First-principles data

| formula | symmetry | system | method | remark | cell volume per atom [Å³ per atom] | experiment |
|---|---|---|---|---|---|---|
| Sc2PSe | Pmmn | +1.5% biaxial strain in the (001) plane | DFT (r2SCAN) | - | 20.0 | - |
| Hf3Si2GeN8 | Cm | at 10 GPa | DFT (PBEsol) | - | 10.4 | - |
| Sn3Ag3Y3SrBa2 | #44 | +1% (100) biaxial strain | DFT (r2SCAN) | - | 29.8 | - |
| HfCdO3 | #155 | R3 site ordering, fraction of unlike pairs = 12% | DFT (PBEsol) | - | 13.6 | - |
| Sc2CoSiGe | C2/m | - | DFT (r2SCAN) | - | 16.3 | - |
| BeMgO2 | I-42d | - | DFT-LDA | - | 8.7 | - |
| HgPtSr2 | #160 | - | DFT (r2SCAN) | - | 36.4 | - |
| BiSnIn | #62 | +0.5% (010) biaxial strain | MACE-MPA-0 (machine-learned potential) | - | 30.2 | - |
| Co3Pt2Ni3 | R3m | - | DFT (r2SCAN) | - | 12.1 | - |
| Al5NiNbTi | #3 | - | DFT (PBEsol) | - | 15.0 | - |
| Cd5OTe4 | #119 | - | DFT (r2SCAN) | - | 30.2 | - |
| TiGeO4 | I-4 | - | hybrid DFT (HSE06) | - | 21.3 | - |
| GaNi6Mn | #123 | ε_[001] = -1.6%, uniaxial | SevenNet-0 (machine-learned potential) | - | 11.2 | - |
| SnMg7 | #225 | - | DFT (r2SCAN) | - | 22.5 | - |
| TaBiBa2O6 | #12 | ε_[001] = +0.75%, uniaxial | hybrid DFT (HSE06) | - | 15.7 | - |
| ZnMnF4 | #2 | - | DFT (PBEsol) | not the ground state | 12.1 | - |
| Sn3SeSTe | #15 | - | SevenNet-0 (machine-learned potential) | - | 28.5 | - |
| Rb3CrTe4 | I-43m | - | DFT (r2SCAN) | - | 41.8 | - |
| Mg2CuCdO4 | #25 | - | vdW-DF-cx | doubtful | 11.1 | - |
| Ca4SnSiO8 | Cmmm | - | DFT (r2SCAN) | - | 12.1 | - |
| Al2TaC2 | Imm2 | - | DFT (r2SCAN) | - | 11.8 | - |
| Be2C | #225 | - | DFT (PBEsol) | - | 6.7 | volume 6.77 Å³/atom (diffraction) |
| ordered AlSe0.5S0.5 | #10 | - | PET-MAD-S 1.6 (machine-learned potential) | - | 24.6 | - |
| PtSeO4 | #63 | P = 2.5 GPa | PET-OMat-S (machine-learned potential) | - | 12.1 | - |